Calculated properties

At the RPBE level, the (1 1 0) B2 CdCa surface (8.0 Å film) shows a work function of 2.11 eV.
At the revPBE+D3(BJ) level, a (0 0 1)-oriented surface of CdO (cadmium monoxide) (Fm3̄m) (16.3 Å film) (remark: doubtful: it includes the strain energy of another functional's geometry) shows a surface energy of 0.96 J/m². Experiment gives CdO (Fm-3m) a mean surface energy of 0.5 J/m² (rough surface enthalpy from heat of dissolution of powder, heat of solution calorimetry).
At the DFT (r2SCAN) level, the (1 0 0) CuLaSrO₄ surface (I4mm) (3.8 Å film) (remark: doubtful: it includes the strain energy of another functional's geometry) shows a surface energy of 0.97 J/m².
At the DFT (PBE) level, a neutral O interstitial in WC-type NbN (P-6m2) (36-atom cell) shows a density of states within about 0.4 eV of the Fermi level of 0.106 states/eV per atom.
According to MACE-MPA-0 (machine-learned potential), the (1 0 0) rutile titanium(IV) oxide surface (P4₂/mnm) (13.9 Å film) has a surface energy of 0.57 J/m². Experiment gives TiO2 (rutile, P42/mnm) a mean surface energy of 2.2 J/m² (surface enthalpy).
According to optB88-vdW, a sheet of ZnPTe3 (C2/m) (2 layers) has an ionization energy of 5.12 eV.
At the DFT (PBEsol) level, a (111) film of CoSi2 (about 9 Å thick, with Cu for the outermost Si) shows a work function of 4.45 eV.
At the HSE06@PBE level, the (112̄0) w-boron nitride surface (P6₃mc) (12.8 Å film) shows a calculated smallest direct gap of 5.776 eV. In the lab, BN (hexagonal (layered), P63/mmc) shows a smallest direct gap of 6.42 eV (film, 300 K, photocurrent excitation spectroscopy).